formula	space group	case	experiment	method	remark	result
orthorhombic In4Se3	Pnnm	+3.6% biaxial strain in the (001) plane	In4Se3 (Pnnm): a = 15.287, b = 12.306, c = 4.08 Å (powder X-ray diffraction, on the paper's own axes)	GGA-PBEsol	-	lattice parameter along the a axis 12.72 Å; cell parameter along the b axis 15.40 Å; unit-cell parameter c 4.038 Å; calculated density 5.846 g/cm^3; mean nearest-neighbor separation 2.729 Å; shortest center-to-vertex distance in the Se coordination polyhedron 2.643 Å
α-Fe2O3	-	-	a = 5.033, c = 13.749 Å (rhombohedral), density 5.24 g/cm³ (hexagonal)	r²SCAN	doubtful: the run may have ended in a false, metastable or unconverged electronic or spin state	lattice parameter along the a axis 5.041 Å; unit-cell parameter c 13.73 Å; calculated density 5.266 g/cm^3; mean nearest-neighbor separation 1.920 Å
SnPtSe4	-	sheet	-	GGA-PBE	-	lattice parameter along the a axis 3.809 Å; cell parameter along the b axis 6.581 Å; mean nearest-neighbor separation 2.570 Å; thickness t measured between outermost atomic centres 3.018 Å
ZrOS	P213	-0.75% uniaxial strain along [111]	unstrained ZrOS (cubic, P213): density 4.87 g/cm³; unstrained ZrOS (P213): a = 5.701 Å (single crystal, 295 K, single-crystal X-ray diffraction)	GGA-PBE	-	lattice parameter along the a axis 5.744 Å; calculated density 4.881 g/cm^3; mean nearest-neighbor separation 2.259 Å; shortest center-to-vertex distance in the O coordination polyhedron 2.091 Å; longest O bond length in the first coordination shell 2.100 Å; average Poisson strain 0.244 %